Computed values

SevenNet-l3i5+D3(BJ) (machine-learned potential) predicts that O2BrF (space group Cc) has a cell volume per atom of 16.2 Å³/atom.
SG4 predicts that Zr3ZnIn2 (space group P4/mmm) has a cell volume per atom of 20.1 Å³/atom.
As measured, unstrained Ga4GeO8 (C2/m) has a volume of 10.84 Å³/atom (diffraction). PBEsol gives alpha-Ga4GeO8 (space group C2/m) (+3% uniaxial strain along [010]) a cell volume per atom of 11.0 Å³/atom.
In the lab, TiIr3 (Pm-3m) at ambient pressure shows a volume of 14.21 Å³/atom (diffraction). PET-OMAD-S (machine-learned potential) gives L12 TiIr3 (space group Pm-3m) (at 2 GPa) a cell volume per atom of 14.0 Å³/atom.